{"compound": "Mg2Au3PaO6", "space_group": "P63/mcm", "method": "r²SCAN", "theoretical electronic band gap [eV]": 1.85}
{"compound": "Hg₂CuTi", "space_group": "No. 119", "method": "r²SCAN", "theoretical electronic band gap [eV]": 0.00}
{"compound": "orthorhombic caesium lead bromide", "method": "HSE06", "theoretical electronic band gap [eV]": 2.65}
{"compound": "CsPb2Cl5", "space_group": "Cmmm", "method": "HSE06", "theoretical electronic band gap [eV]": 3.17, "experiment": "CsPb2Cl5 (I4/mcm): optical gap 4.27 eV (from a direct Tauc plot, at an unstated temperature, by optical absorption, on a thin single-crystal plate)"}